Computed values

## ScGaNb2O8 (space group P-1), 2 + 2 superlattice
r²SCANh results
calculated VBM–CBM gap: 4.72 eV

## YPdAsP (space group P4/nmm)
DFT (LDA) results
calculated VBM–CBM gap: 0.00 eV

## In4AlBP2Bi4 (space group C222), 2 + 2 superlattice
DFT-PBEsol results
calculated VBM–CBM gap: 0.00 eV

## NbSeS (space group P3m1), 4 + 4 superlattice
OFR2 results
calculated VBM–CBM gap: 0.00 eV

## Nb5V5Pd2 (space group Pmmm), 1 + 1 superlattice
DFT (LDA) results
calculated VBM–CBM gap: 0.00 eV

## SnGeSeTe (space group R3m)
DFT-HSE06 results
calculated VBM–CBM gap: 0.64 eV

## EuFCl (space group P4/nmm)
DFT-HSE06 results
calculated VBM–CBM gap: 2.62 eV

## Ti4Co (space group I4/m)
SG4 results
calculated VBM–CBM gap: 0.00 eV

## CaLaTe2 (space group P4/mmm)
MVS results
calculated VBM–CBM gap: 0.00 eV

## TaNbPd2 (space group Pmma), 1 + 1 superlattice
DFT-HSE06 results
calculated VBM–CBM gap: 0.00 eV

## MgSnSi2O6, sheet, two layers, parallel, Sn over Si
HSE12 results
calculated VBM–CBM gap: 3.77 eV

## YScC3N6 (space group Cm), 1 + 1 superlattice
DFT-r2SCAN results
calculated VBM–CBM gap: 2.37 eV

## PbMgSnTe3 (space group P3m1)
DFT-HSE06 results
calculated VBM–CBM gap: 0.38 eV

## Ta2NiRh (space group Pmm2), 1 + 1 superlattice
DFT-HSE06 results
calculated VBM–CBM gap: 0.00 eV

## AgAuCu2Co2Sn2 (space group Pmmm), 1 + 1 superlattice
DFT-HSE06 results
calculated VBM–CBM gap: 0.00 eV

## Cs2NiRhS4 (space group P2/m), 3 + 3 superlattice
DFT-HSE06 results
calculated VBM–CBM gap: 0.00 eV

## PtGeTe (space group P213)
DFT-PBEsol results
calculated VBM–CBM gap: 0.24 eV

## Cd2SeS (space group P3m1), 1 + 1 superlattice
DFT-HSE06 results
calculated VBM–CBM gap: 1.75 eV

## CoSe, sheet, two layers, turned 180°, Se over Se
DFT-HSE06 results
calculated VBM–CBM gap: 0.00 eV

## Mg3ZnSe2S2 (space group Cmm2), 1 + 1 superlattice
WC results
calculated VBM–CBM gap: 2.24 eV

## hexagonal CdS
DD-RSH-CAM results
calculated VBM–CBM gap: 2.56 eV
lab value: band gap = 2.4 eV (greenockite)

## LuKF4 (space group P4/mmm)
HSE03 results
calculated VBM–CBM gap: 8.18 eV

## NiGe2 (space group Pnnm)
DFT-PBEsol results
calculated VBM–CBM gap: 0.00 eV

## TlRbLi2TeSe (space group Pmm2), 3 + 3 superlattice
DFT-HSE06 results
calculated VBM–CBM gap: 1.94 eV

## Ni2SnTe2, sheet, two layers, turned 180°, Te over Ni
HSE06+D3(BJ) results
calculated VBM–CBM gap: 0.00 eV

## CuInSeS (space group Pmm2), 3 + 3 superlattice
DFT-HSE06 results
calculated VBM–CBM gap: 0.87 eV
lab value: CuInSeS (alloy, I-42d): band gap = 1.2 eV

## Y2ScGaC (space group P4/mmm)
DFT-HSE06 results
calculated VBM–CBM gap: 0.00 eV

## CuPtAl3 (space group P2/m), 1 + 1 superlattice
HISS results
calculated VBM–CBM gap: 0.00 eV

## Zr2TiSnS2Se6 (space group Cm), 2 + 2 superlattice
DFT-r2SCAN results
remark: doubtful: the gap is so narrow that the bands may be crossed or inverted
calculated VBM–CBM gap: 0.05 eV

## SrMg2AsP (space group Cmmm), 1 + 1 superlattice
DFT-HSE06 results
calculated VBM–CBM gap: 1.08 eV

## NbMoS4 (space group R3m), 1 + 1 superlattice
HSE06+D3(BJ) results
calculated VBM–CBM gap: 0.00 eV

## ZrSnSe2S2 (space group C2), 1 + 1 superlattice
WC results
calculated VBM–CBM gap: 0.91 eV